Simulation summary

DFT-LDA run on FeAu4 (R-3m) finished: net magnetic moment μ = 0.6 μ_B/atom; vs measured: FeAu4 (alloy, Fm-3m): saturation moment per atom 0.52 μB (saturation magnetisation at 5 K)
DFT (PBE) run on TaMn3Zn4 (Cmmm) finished: net magnetic moment μ = 1.0 μ_B/atom
revPBE run on VBiSe₄ (Cmmm), with the lattice vectors of BiNbSe₄ finished: net magnetic moment μ = 0.1 μ_B/atom
DFT-LDA run on Ni₃Sc (Pm-3m) finished: net magnetic moment μ = 0.0 μ_B/atom
TPSS run on Sr2RuSnO6 (I4/m) finished: net magnetic moment μ = 0.2 μ_B/atom
DFT (PBEsol) run on FeMn (P4/nmm), (001) biaxial strain, ε = +0.75% finished: net magnetic moment μ = 1.5 μ_B/atom
PBE+U run on Os₂GdAs₂ (P4/nmm) finished: net magnetic moment μ = 0.0 μ_B/atom
r2SCAN meta-GGA run on VCaKO₄ (Cmcm) finished: net magnetic moment μ = 0.0 μ_B/atom
DFT (PBE) run on NiMg₁₂GeSi₄ (P-62m) finished: net magnetic moment μ = 0.0 μ_B/atom
rev-vdW-DF2 run on ReVS₄ (P-6m2), with the lattice vectors of MoReS₄ finished: net magnetic moment μ = 0.1 μ_B/atom
RPBE run on CrVO3 (R-3) finished: net magnetic moment μ = 0.2 μ_B/atom
r2SCAN meta-GGA run on MnMg₃Cs₄F₁₂ (R-3m) finished: net magnetic moment μ = 0.2 μ_B/atom
LAK run on BiCrSrBaSe₆ (F-43m) finished: net magnetic moment μ = 0.3 μ_B/atom
PW91 run on PdNi2 (P-3m1) finished: net magnetic moment μ = 0.5 μ_B/atom
DFT-LDA run on Cr2As (P4/nmm), -2% biaxial strain in the (001) plane finished: net magnetic moment μ = 0.0 μ_B/atom
DFT (PBE) run on CoFeB₂ (P2₁/m), +0.75% uniaxial deformation along [010] finished: net magnetic moment μ = 0.3 μ_B/atom